## Cs2Hg3Sn2 (I213)
DFT (r2SCAN) results
mean atomic volume: 42.9 Å³ per atom

## AgCu2SbO4 (Immm)
r2SCAN+rVV10 results
mean atomic volume: 13.6 Å³ per atom

## Cr(OH)Cl2 (C2/c)
r2SCAN+U results
mean atomic volume: 17.0 Å³ per atom

## Cu4WSe5 (P-1)
r2SCAN+rVV10 results
mean atomic volume: 20.9 Å³ per atom

## Co10AlB3 (Fm-3m)
DFT (r2SCAN) results
mean atomic volume: 9.9 Å³ per atom

## bixbyite-type chromia
r2SCAN+U results
mean atomic volume: 10.0 Å³ per atom
measured: Cr2O3 (R-3c): volume = 9.64 Å³/atom (diffraction)

## LiFeP2O7 (P21)
r2SCAN+U results
mean atomic volume: 11.7 Å³ per atom
measured: volume = 11.51 Å³/atom (diffraction)

## AlMo3O6 (P63/m)
DFT (r2SCAN) results
mean atomic volume: 12.7 Å³ per atom

## ZrIrB2 (Pnma)
DFT (r2SCAN) results
mean atomic volume: 11.7 Å³ per atom

## Fe2Ga3Al5 (P21)
DFT (r2SCAN) results
mean atomic volume: 16.1 Å³ per atom

## Zn2RhO4 (Imma)
DFT (r2SCAN) results
mean atomic volume: 10.9 Å³ per atom

## Fr2NiFeO4 (P21/m)
r2SCAN+U results
mean atomic volume: 19.1 Å³ per atom